MgCdHgS3 [C2221] was studied in PET-OMat-S (machine-learned potential), where its average volume per atom equals 25.3 Å3/atom.
Within HSE06 hybrid DFT, LaPtNi3Pd [Imma] is found to have a density of states N(E) averaged over approximately E_F ± 0.4 eV of 0.622 states/eV per atom.
chalcopyrite CdGeP2 [I-42d] (+2.4% biaxial strain in the (110) plane) was studied in HSE06 hybrid DFT, where its lattice parameter a equals 5.791 Å, its c-axis lattice parameter equals 11.10 Å, its ρ equals 4.413 g/cm³, its average nearest-neighbor distance equals 2.407 Å, its shortest bond length from Ge to its first coordination sphere equals 2.350 Å and its longest Ge bond length in the first coordination shell equals 2.370 Å. Measurements on unstrained CdGeP2 (I-42d) find a = 5.741, c = 10.775 Å. Measurements on unstrained CdGeP2 (chalcopyrite, I-42d) find a density of 4.48 g/cm³.
PbZnS2 [R-3m] (at 1.5 gigapascals) was studied in r2SCAN meta-GGA, where its average volume per atom equals 20.6 Å3/atom.